## AgCdF3 (silver cadmium fluoride) [R3c]
r²SCAN results
net magnetization: 0.0 μB/atom

## NaO<sub>3</sub>PbRb [Cmcm]
HSEsol results
net magnetization: 0.0 μB/atom

## CsVO<sub>3</sub> (caesium metavanadate) [Pbcm]
HSE06 results
net magnetization: 0.0 μB/atom

## BaSn3S4 [R-3m]
r2SCAN+rVV10 results
net magnetization: 0.0 μB/atom

## Cu<sub>3</sub>O<sub>4</sub>Si [C2]
HSE06 results
net magnetization: 0.0 μB/atom

## H<sub>6</sub>Hf<sub>2</sub>Li [I4/mmm]
r²SCAN results
net magnetization: 0.0 μB/atom

## OSnTi<sub>3</sub> [Cmcm]
r²SCAN results
net magnetization: 0.0 μB/atom

## wadeite-type potassium tetrasilicate
r²SCAN results
net magnetization: 0.0 μB/atom

## CoGe<sub>2</sub>O<sub>7</sub>Sr<sub>2</sub> [C2/c]
r2SCAN+U results
net magnetization: 0.0 μB/atom
observed: CoGe2O7Sr2 (P-421m): saturation moment per atom 0.275 μB (in a saturating field, along c, 1.4 K, pulsed-field magnetization)

## Ag<sub>2</sub>MnSe<sub>4</sub>Si [Pmn2<sub>1</sub>]
HSE06 results
net magnetization: 0.0 μB/atom

## 1T-vanadium disulfide [P-3m1]
r2SCAN+rVV10 results
remark: the magnetic order is undecided
net magnetization: 0.3 μB/atom

## LuMnSn<sub>2</sub> [C2/m]
r²SCAN results
net magnetization: 0.0 μB/atom

## PtSiTa [Pnma]
r²SCAN results
net magnetization: 0.0 μB/atom

## HfN<sub>2</sub>W [P4/mmm]
r²SCAN results
remark: the magnetic order is undecided
net magnetization: 0.0 μB/atom

## scheelite-type yttrium orthovanadate [I4<sub>1</sub>/a]
r²SCAN results
net magnetization: 0.0 μB/atom

## CsPOS2 [Immm]
r2SCAN+rVV10 results
net magnetization: 0.0 μB/atom

## C<sub>2</sub>Hf<sub>3</sub>Tl [P6<sub>3</sub>/mmc]
r²SCAN results
net magnetization: 0.0 μB/atom

## Tl2MnSnTe4 [I-42m]
r2SCAN+rVV10 results
net magnetization: 0.0 μB/atom

## InKO<sub>2</sub> [R-3m]
r²SCAN results
net magnetization: 0.0 μB/atom

## LuPt [Pnma]
r²SCAN results
net magnetization: 0.0 μB/atom

## Ge<sub>2</sub>Li<sub>2</sub>Ni [P4/mbm]
r²SCAN results
net magnetization: 0.0 μB/atom

## ordered Hf<sub>0.5</sub>Zr<sub>0.5</sub>N [R-3m]
r²SCAN results
net magnetization: 0.0 μB/atom

## Ga<sub>4</sub>O<sub>12</sub>Pb<sub>3</sub> [P-1]
r²SCAN results
net magnetization: 0.0 μB/atom

## C36 Fe<sub>2</sub>Zr
r²SCAN results
net magnetization: 1.2 μB/atom
observed: Fe2Zr (C15, Fd-3m): saturation moment per atom 1.07 μB

## CoRu<sub>3</sub>Y<sub>2</sub> [R-3m]
r²SCAN results
net magnetization: 0.1 μB/atom

## CaGeNi<sub>2</sub>Sb [I4mm]
r²SCAN results
net magnetization: 0.0 μB/atom

## LiV4O10 [Pmn21]
r2SCAN+U results
net magnetization: 0.0 μB/atom

## TiV<sub>7</sub> [R-3m]
r²SCAN results
net magnetization: 0.0 μB/atom

## BiGaSe<sub>3</sub> [P2<sub>1</sub>/m]
r2SCAN+rVV10 results
net magnetization: 0.0 μB/atom

## Cd<sub>2</sub>HgMgS<sub>4</sub> [I-42m]
r2SCAN+rVV10 results
net magnetization: 0.0 μB/atom

## anti-K2NiF4-type OSb<sub>2</sub>Sr<sub>4</sub>
r2SCAN+rVV10 results
net magnetization: 0.0 μB/atom

## Hf<sub>3</sub>NTa [Pm-3m]
r²SCAN results
net magnetization: 0.0 μB/atom